{"formula": "Ba₂FeTaO₆", "sg": "P4/mmm", "case": "under 6 GPa", "xc": "GGA-PBEsol", "volume [Å³ per atom]": 12.6}
{"formula": "ordered Ge₀.₂₅Si₀.₇₅", "sg": "R3m", "xc": "GGA-PBEsol", "volume [Å³ per atom]": 20.6}
{"formula": "orthorhombic RuB₂", "case": "uniaxial strain ε = -1% along [001]", "xc": "MACE-MPA-0 (machine-learned potential)", "volume [Å³ per atom]": 8.9, "measured": "unstrained RuB2 (Pmmn): volume = 8.97 Å³/atom (diffraction)"}
{"formula": "MgZnSn₂O₆", "sg": "R3", "case": "+2% (0001) biaxial strain", "xc": "PBE+D3", "volume [Å³ per atom]": 12.1}
{"formula": "Re₃B", "sg": "Cmcm", "case": "under 9 GPa", "xc": "PET-OMat-S (machine-learned potential)", "volume [Å³ per atom]": 12.3, "measured": "Re3B (Cmcm) at ambient pressure: volume = 12.21 Å³/atom (diffraction)"}
{"formula": "ordered Mg₀.₅Zn₀.₅O", "sg": "Cm", "xc": "GGA-PBEsol", "volume [Å³ per atom]": 11.9}
{"formula": "Cd₂GaTaAs₄", "sg": "Pmm2", "xc": "rev-vdW-DF2", "volume [Å³ per atom]": 26.9}
{"formula": "Ta₂NbC₃", "sg": "C2/m", "case": "uniaxial strain ε = +0.8% along [001]", "xc": "PET-OMat-S (machine-learned potential)", "volume [Å³ per atom]": 11.3}
{"formula": "In4GaAlSb6", "sg": "Cm", "case": "+3% uniaxial strain along [100]", "xc": "GGA-PBEsol", "volume [Å³ per atom]": 33.0}
{"formula": "Ag2Cu2In3Sn", "sg": "Pmm2", "xc": "PET-OMat-S (machine-learned potential)", "volume [Å³ per atom]": 20.3}
{"formula": "HfMoN2", "sg": "P-6m2", "case": "-1% uniaxial strain along [1-100]", "xc": "GGA-PBE", "volume [Å³ per atom]": 11.0}
{"formula": "YAl₅N₆", "sg": "P3m1", "case": "+3% (112̄0) biaxial strain", "xc": "GGA-PBE", "volume [Å³ per atom]": 12.3}
{"formula": "skutterudite DyFe₄P₁₂", "xc": "GGA-PBE", "volume [Å³ per atom]": 13.8}
{"formula": "α-MnSO₄", "case": "nonmagnetic calculation", "xc": "r²SCAN", "volume [Å³ per atom]": 10.0, "measured": "MnSO4 (Cmcm): volume = 12.09 Å³/atom (diffraction)"}
{"formula": "Nb₃MoCo₈", "sg": "P4̄m2", "case": "under 6 GPa", "xc": "r²SCAN", "remark": "doubtful: a missing or small moment may come from starting with too little spin, or none", "volume [Å³ per atom]": 12.0}
{"formula": "Mg₂CaHgO₄", "sg": "R3m", "case": "under 10 GPa", "xc": "PBE+D3(BJ)", "volume [Å³ per atom]": 11.0}
{"formula": "Cd₃Hg₂Zn₂Te₇", "sg": "R3m", "xc": "PW91", "volume [Å³ per atom]": 33.7}
{"formula": "KLaHf₂O₆", "sg": "Fm3̄m", "case": "under 9 GPa", "xc": "r2SCAN+D3(BJ)", "volume [Å³ per atom]": 13.2}
{"formula": "SnWS₄", "sg": "Cm", "xc": "optB88-vdW", "volume [Å³ per atom]": 21.9}
{"formula": "TaW₃Si₃Ge", "sg": "Pmm2", "xc": "PET-MAD-S 1.6 (machine-learned potential)", "volume [Å³ per atom]": 15.0}
{"formula": "cubic CsPbF₃", "xc": "GGA-PBEsol", "volume [Å³ per atom]": 22.4, "measured": "volume = 21.77 Å³/atom (diffraction)"}
{"formula": "B2 MgSc", "case": "initial structure: CsCl type", "xc": "GGA-PBE", "volume [Å³ per atom]": 23.6}
{"formula": "Pb6S3SeTe2", "sg": "C2/m", "case": "+0.8% uniaxial strain along [100]", "xc": "GGA-PBE", "volume [Å³ per atom]": 30.3}
{"formula": "Hf6AlSiC4", "sg": "P-6m2", "xc": "revPBE", "volume [Å³ per atom]": 15.3}